Task: estimate the LDA result for a tin-for-silicon substitution in ZrSiP$_2$ (Pm) (25% Sn-doped).
Answer: N(E) within ~0.4 eV of E$_F$ 0.102 states/eV per atom

Task: estimate the AM05 result for Ca substituting for Mg in Mg2MnO3 (C2/m) (1 in 8) (remark: doubtful: it includes the strain energy of another functional's geometry).
Answer: substitutional energy -0.08 eV

Task: estimate the HSE06 result for a (100)-oriented surface of AgCuAl$_2$Te$_4$ (I$\bar{4}$2m) (6.1 Å thin film).
Answer: calculated bandgap energy 1.44 eV

Task: estimate the HISS result for a (010)-oriented surface of Cd$_3$ZnSe$_3$Te (Cm) (6.4 Å thin film).
Answer: calculated direct band gap 2.943 eV

When MoO3 (orthorhombic alpha-MoO3, Pnma) is measured, the band gap is 3.2 eV.
Task: estimate the HSE06 result for molybdic oxide-II (P2$_1$/m).
Answer: calculated largest energy gap near the Fermi level 3.281 eV and calculated gap between the highest occupied and lowest unoccupied levels 3.281 eV

Q: What does mBEEF give for Ti4Ta2CoNi (P4/mmm) (remark: doubtful: it includes the strain energy of another functional's geometry)?
A: The excess enthalpy over a mechanical mixture of P4/mmm Ti$_2$TaNi and P4/mmm Ti$_2$TaCo is 0.329 meV/atom.

Task: estimate the r2SCAN result for Na substituting for Ga in zinc-blende GaAs (F-43m) (1 in 16).
Answer: substitutional energy 2.41 eV

Q: What does HSE06 give for a (10$\bar{1}$1)-oriented surface of Rh$_3$Sn$_4$ (R$\bar{3}$m) (3.5 Å thin film)?
A: The calculated bandgap energy is 0.00 eV.